{"formula": "2H-WSe2", "sg": "P63/mmc", "xc": "HSE06+D3", "computed E_g^dir [eV]": 2.13, "experiment": "smallest direct gap 1.62 eV (spectroscopic ellipsometry)"}
{"formula": "TlPbI3", "sg": "Cmcm", "case": "r2SCAN+rVV10 optimized structure", "xc": "QSGW", "computed E_g^dir [eV]": 3.87, "experiment": "band gap 2.3 eV"}
{"formula": "KBH4", "sg": "P42/nmc", "xc": "r²SCANh", "computed E_g^dir [eV]": 7.30}
{"formula": "YAH (YAlO3)", "xc": "revTPSS", "computed E_g^dir [eV]": 3.96}
{"formula": "monoclinic GeP", "case": "r2SCAN+rVV10 optimized structure", "xc": "DD-r²SCANH with spin-orbit coupling", "computed E_g^dir [eV]": 1.37, "experiment": "band gap 0.9 eV"}
{"formula": "rutile MgF2", "sg": "P42/mnm", "xc": "PBE0", "computed E_g^dir [eV]": 10.16, "experiment": "band gap 12.4 eV (reflectance)"}
{"formula": "Li2ZnSnSe4", "sg": "Pc", "case": "on the r2SCAN structure", "xc": "DD-RSH-CAM with spin-orbit coupling", "computed E_g^dir [eV]": 3.14, "experiment": "band gap 1.87 eV (monoclinic)"}
{"formula": "Na2B8O13", "sg": "P21/c", "xc": "B3LYP", "computed E_g^dir [eV]": 7.37}
{"formula": "fluorite ThO2", "xc": "HSEsol", "computed E_g^dir [eV]": 6.15, "experiment": "band gap 5.4 eV (fluorite (cubic), single crystal, spectroscopic ellipsometry)"}
{"formula": "CsCdInTe3", "sg": "C2/c", "xc": "r²SCAN, corrected for spin-orbit coupling", "computed E_g^dir [eV]": 1.45, "experiment": "band gap 1.78 eV (monoclinic)"}
{"formula": "SnGeS3", "sg": "P21/c", "xc": "HSEsol", "computed E_g^dir [eV]": 2.15, "experiment": "band gap 2.23 eV"}
{"formula": "wurtzite CdSe", "case": "r2SCAN+rVV10 optimized structure", "xc": "r²SCANh", "computed E_g^dir [eV]": 1.66, "experiment": "band gap 1.8 eV (hexagonal)"}
{"formula": "chalcopyrite ZnGeAs2", "sg": "I-42d", "case": "on the r2SCAN structure", "xc": "B3LYP", "computed E_g^dir [eV]": 1.16, "experiment": "band gap 1.15 eV (chalcopyrite, 300 K)"}
{"formula": "Ba3InS4Cl", "sg": "I4/mcm", "xc": "B3LYP", "computed E_g^dir [eV]": 4.31}
{"formula": "galenobismutite (PbBi2S4)", "xc": "r²SCAN+rVV10", "computed E_g^dir [eV]": 1.34}
{"formula": "rock salt BaSe", "sg": "Fm-3m", "xc": "optB88-vdW", "computed E_g^dir [eV]": 2.18, "experiment": "smallest direct gap 3.66 eV (NaCl type, single crystal, 2 K, direct gap at X point)"}